{"formula": "hexagonal WVN2", "sg": "P-6m2", "xc": "PET-OMAD-S (machine-learned potential)", "remark": "without LO-TO splitting", "highest zone-center phonon [cm⁻¹]": 597}
{"formula": "orthorhombic MoAg", "sg": "Pmma", "xc": "PBE", "remark": "without LO-TO splitting", "highest zone-center phonon [cm⁻¹]": 194}
{"formula": "tetragonal TiMo3", "sg": "P4/mmm", "xc": "EAM (force field)", "remark": "without LO-TO splitting", "highest zone-center phonon [cm⁻¹]": 266}
{"formula": "tetragonal TaIrCo2", "sg": "P4/mmm", "xc": "PBEsol", "remark": "without LO-TO splitting", "highest zone-center phonon [cm⁻¹]": 245}
{"formula": "B2 CoAl", "xc": "SevenNet-l3i5 (machine-learned potential)", "remark": "without LO-TO splitting", "highest zone-center phonon [cm⁻¹]": 299}
{"formula": "ZrRuNiSi2", "sg": "I-4m2", "xc": "SevenNet-0 (machine-learned potential)", "remark": "without LO-TO splitting", "highest zone-center phonon [cm⁻¹]": 475}
{"formula": "tetragonal MoW2", "sg": "I4/mmm", "xc": "PBEsol", "remark": "without LO-TO splitting", "highest zone-center phonon [cm⁻¹]": 249}
{"formula": "B2 ZrOs", "xc": "MACE-MPA-0 (machine-learned potential)", "remark": "without LO-TO splitting", "highest zone-center phonon [cm⁻¹]": 165}
{"formula": "vacancy-ordered double perovskite Cs2TeI6", "case": "P = 1.5 GPa", "xc": "MACE-MPA-0 (machine-learned potential)", "remark": "without LO-TO splitting", "highest zone-center phonon [cm⁻¹]": 151}
{"formula": "tetragonal TlMgBi", "sg": "P4/nmm", "xc": "PBEsol", "remark": "without LO-TO splitting", "highest zone-center phonon [cm⁻¹]": 211}
{"formula": "hcp Pb", "sg": "P63/mmc", "xc": "PBEsol", "remark": "without LO-TO splitting", "highest zone-center phonon [cm⁻¹]": 67}
{"formula": "pyrite-type OsSe2", "xc": "PET-OMAD-S (machine-learned potential)", "remark": "without LO-TO splitting", "highest zone-center phonon [cm⁻¹]": 266}
{"formula": "trigonal WMoCV", "sg": "P3m1", "xc": "MACE-MPA-0 (machine-learned potential)", "remark": "without LO-TO splitting", "highest zone-center phonon [cm⁻¹]": 479}
{"formula": "B3 BeTe", "case": "P = 6 GPa", "xc": "PBEsol", "remark": "without LO-TO splitting", "highest zone-center phonon [cm⁻¹]": 533, "measured": "BeTe (F-43m): highest zone-centre phonon = 461 cm⁻¹ (film, Raman scattering)"}
{"formula": "tetragonal Rh2CuAl", "sg": "P4/mmm", "xc": "LDA", "remark": "without LO-TO splitting", "highest zone-center phonon [cm⁻¹]": 327}
{"formula": "cubic LiRuGa2", "sg": "Fm-3m", "xc": "PET-OMAD-S (machine-learned potential)", "remark": "without LO-TO splitting", "highest zone-center phonon [cm⁻¹]": 396}
{"formula": "KI", "sg": "Fm-3m", "xc": "PBEsol", "remark": "without LO-TO splitting", "highest zone-center phonon [cm⁻¹]": 99, "measured": "KI (Fm-3m): highest zone-centre phonon = 101 cm⁻¹ (film, far-infrared transmission)"}
{"formula": "trigonal ScGaAlN3", "sg": "P3m1", "xc": "PBEsol", "remark": "without LO-TO splitting", "highest zone-center phonon [cm⁻¹]": 701}
{"formula": "rhombohedral Ru4GeSi3", "sg": "R3", "xc": "PBEsol", "remark": "without LO-TO splitting", "highest zone-center phonon [cm⁻¹]": 437}
{"formula": "tetragonal YTaO4", "sg": "I41/amd", "xc": "PET-OMAD-S (machine-learned potential)", "remark": "without LO-TO splitting", "highest zone-center phonon [cm⁻¹]": 915, "measured": "YTaO4 (M fergusonite (monoclinic)): highest zone-centre phonon = 825 cm⁻¹ (Raman-active modes only, Raman spectroscopy)"}
{"formula": "anti-La2O3-type Mg3Sb2", "case": "-1% [11-20] uniaxial strain", "xc": "PBEsol", "remark": "without LO-TO splitting", "highest zone-center phonon [cm⁻¹]": 247}
{"formula": "rhombohedral GaSc3N4", "sg": "R-3m", "xc": "PBEsol", "remark": "without LO-TO splitting", "highest zone-center phonon [cm⁻¹]": 660}
{"formula": "L12 ScAl3", "case": "P = 10 GPa", "xc": "r2SCAN", "remark": "without LO-TO splitting", "highest zone-center phonon [cm⁻¹]": 394}
{"formula": "tetragonal Sr2ZnN2", "sg": "I4/mmm", "case": "P = 5 GPa", "xc": "PBEsol", "remark": "without LO-TO splitting", "highest zone-center phonon [cm⁻¹]": 689}